First-principles data

| crystal | theory | a [angstrom] | length of lattice vector b [angstrom] | c lattice constant [angstrom] | unit cell parameter beta [degrees] | measured |
|---|---|---|---|---|---|---|
| monazite europium phosphate | optB88-vdW | 6.419 | 6.950 | 8.109 | 126.41 | b = 6.864 Å (powder X-ray diffraction, on the paper's own axes) |